Compound	Symmetry	System	Functional	Remark	Result	measured
HgIrF6	R-3	-	HSE06	-	max. atomic spin moment ms 0.632 μB	-
intermetallic SrRu₂Sn₂	I4/mmm	-	WC	-	calculated electronic band gap 0.00 eV	-
intermetallic Ta₄VW	P4mm	-	r2SCAN	doubtful	energy relative to the Pmmm ordering -1.233 meV/atom	-
Sr₂PdH₄ (strontium palladium hydride)	I4/mmm	on the lattice of Ca2PdH4	HSE06	-	calculated direct band gap 1.982 eV	-
TiW₂S₅Te	Cm	+1% biaxial strain in the (001) plane, other dimensions held	HSE06+D3	-	avg. NN distance rNN 2.420 Å; shortest Te–neighbor distance in the first coordination shell 2.720 Å; distance from tellurium to the furthest atom in its first coordination sphere 2.794 Å	-
CrN (chromium nitride)	I4/mmm	-	PBEsol	-	DOS within ~0.4 eV of EF 0.798 states/eV per atom; max. atomic spin moment ms 2.069 μB	CrN (orthorhombic antiferromagnetic, Pnma): ordered moment 2.36 μB (for Cr, neutron diffraction)
intermetallic Pt₂AuSn₄	R-3m	+3% biaxial strain in the (0001) plane	PET-OMat-S (machine-learned potential)	-	strain energy Es 16.10 meV/atom; average in-plane stress (tensile positive) 3.590 GPa	-
Ta3MoO8	I4/mmm	-	PBEsol	-	formation energy per atom -2.27 eV per atom	-
intermetallic BaSrAgBi	F-43m	-2% biaxial strain in the (111) plane	HSE06	doubtful: the gap is so narrow that the bands may be crossed or inverted	calculated direct band gap 0.500 eV	-
Ca₂Sn₃O₈ (calcium tin oxide)	C2/m	-	SevenNet-l3i5 (machine-learned potential)	-	formation energy per atom -2.13 eV per atom	-
Pb₂SiS₄	P2₁/m	-	WC	-	conduction-band effective mass 0.38 m0	-
Sn₃Si₃C₄Ge₂	P3m1	-	r2SCAN+rVV10	-	DOS within ~0.4 eV of EF 0.123 states/eV per atom	-
VMnCoCu	Pmmm	-	PBEsol	doubtful	DOS within ~0.2 eV of EF 0.495 states/eV per atom; mean magnitude of the group velocity on the Fermi surface 3.197 10⁵ m/s; spin polarization around the Fermi energy -63.57 %; max. atomic spin moment ms 2.033 μB; magnetocrystalline anisotropy per atom (positive favours an easy axis over an easy plane) -0.023 meV/atom; MCA energy density (+ easy axis, − easy plane) -0.331 MJ/m³	-
Ca₂RhZnO₆ (calcium rhodium zinc oxide)	C2/m	-	PET-OMat-S (machine-learned potential)	-	lowest zone-center optical phonon frequency (negative if imaginary) 69.02 cm^-1	-
IrIn2	Fddd	-3% biaxial strain in the (001) plane	r2SCAN+SOC	-	DOS within ~0.4 eV of EF 0.502 states/eV per atom	-
TiSrN₂O₈	C2/c	-	PBEsol	-	hole effective mass (harmonic mean over directions) 1.522 m0	-